When the hafnium selenide HfSe in P6_3/mmc, hexagonal is calculated with r²SCAN+SOC, the mean density of states in a window of roughly ±0.2 eV centred on E_F is 0.274 states/eV per atom. When Si2H2Cl4 in P21/c is calculated with DFT-HSE06, the calculated minimum direct band gap is 5.787 eV. We ran MS-PBEl on La8P3NS3 in R-3m, rhombohedral (remark: doubtful: it includes the strain energy of another functional's geometry) and found that its ΔH_f is -1.68 eV/atom. When the Mn-Pt-Pd-Ni compound Mn3PtPdNi7 in Pmmm, orthorhombic is calculated with PBEsol+SOC, the mean density of states in a window of roughly ±0.4 eV centred on E_F is 1.113 states/eV per atom, the maximum atom-resolved spin moment is 3.278 μB and the maximum on-site orbital magnetic moment (absolute value) is 0.029 μB. When the copper iron selenide CuFe2Se4 in C2/m, monoclinic is calculated with DFT-HSE06 (remark: doubtful: the cell isn't fully relaxed), the net magnetization is 0.71 μB/atom. When the potassium manganese chloride KMn2Cl7 in Cmmm, orthorhombic is calculated with DFT-HSE06 (remark: not the ground state), the volume per atom is 29.1 Å3/atom. When SnCd4SSe4 in R3m, rhombohedral is calculated with r²SCAN+rVV10, the ΔH_f is -0.63 eV/atom. When the Pt-Cu compound Pt5Cu7 in Cmmm, orthorhombic is calculated with DFT-r2SCAN, the minimum optical phonon frequency ω_min at the Γ point (imaginary modes negative) is 49.17 cm-1. When InMnVF6 in P312 is calculated with DFT (LDA), the net magnetization is 0.78 μB/atom. We ran DFT-r2SCAN on the zirconium nickel germanide ZrNiGe in Pnma, orthorhombic (+2% uniaxial deformation along [010]) and found that its calculated E_g is 0.00 eV. When MnIr2Sn4 in R-3m is calculated with MACE-MPA-0 (machine-learned potential) (remark: not the ground state), the ΔH_f is -0.09 eV/atom. We ran DFT-PBEsol on Nb4MoSi3C8 in P3m1, trigonal (under biaxial strain of -0.8% in the (0001) plane) and found that its volume per atom is 12.3 Å3/atom. When Ca2SnSiP4 in I-4 (on the lattice of Cd2SnSiP4) is calculated with GLLB-SC (remark: doubtful), the electron band mass is 0.75 mₑ. We ran EAM (force field) on Au2Al in P63/mmc and found that its volume per atom is 17.4 Å3/atom. We ran DFT-PBEsol on ordered Hf0.5Ti0.5GeO4 in I-4, tetragonal and found that its median optical transition energy E_med is 7.173 eV. When the hafnium niobium platinum sulfide HfNbPtS6 in P3m1, trigonal (under biaxial strain of -1.5% in the (0001) plane) is calculated with r²SCAN+D3(BJ), the perpendicular strain ε_⊥ along the (0001) normal is 1.052 %. When wurtzite-derived Mg2PN3 is calculated with PET-OMAD-S (machine-learned potential), the volume per atom is 10.8 Å3/atom. When Mg2PN3 (Cmc21) is measured, the volume is 10.87 Å³/atom (diffraction). We ran SevenNet-l3i5 (machine-learned potential) on the lanthanum silver sulfide La5AgS8 in I-4, tetragonal and found that its volume per atom is 23.7 Å3/atom. When Ga2Al4Sb5P in P3m1, trigonal is calculated with HSE12, the calculated minimum direct band gap is 0.836 eV and the median optical transition energy E_med is 4.438 eV. When RhFe in I41/amd is calculated with optPBE-vdW, the mean density of states in a window of roughly ±0.2 eV centred on E_F is 1.414 states/eV per atom, the avg. Fermi velocity v_F is 2.424 10⁵ m/s, the near-E_F spin polarization is 14.82 % and the maximum atom-resolved spin moment is 2.620 μB. Measurements on RhFe (CsCl structure, Pm-3m) find an ordered moment of 3 μB (for Fe, neutron scattering). When Ca2CdPSb in Cmc2_1, orthorhombic (-0.5% uniaxial deformation along [100]) is calculated with DFT-r2SCAN, the direction-averaged hole mass m_h (harmonic mean) is 0.438 mₑ, the strain energy is 0.214 meV per atom and the σ_uniaxial (tensile > 0) is -0.438 GPa. When ZrTe5 in Cmcm is calculated with r²SCAN+D3(BJ), the d_max from Te to its first coordination shell is 3.616 angstrom. We ran DFT-PBEsol on ordered Sn0.5Ge2.5Pb in Pmm2, orthorhombic (-2.25% strain along the [001] axis, no transverse cell relaxation) and found that its mean density of states in a window of roughly ±0.2 eV centred on E_F is 0.134 states/eV per atom, its strain energy is 3.640 meV per atom and its σ_uniaxial (tensile > 0) is -1.641 GPa. When the Ag-Zn compound Ag7Zn3 in C2/m, monoclinic (under biaxial strain of -2% in the (001) plane) is calculated with PET-OMAD-S (machine-learned potential), the volume per atom is 15.6 Å3/atom.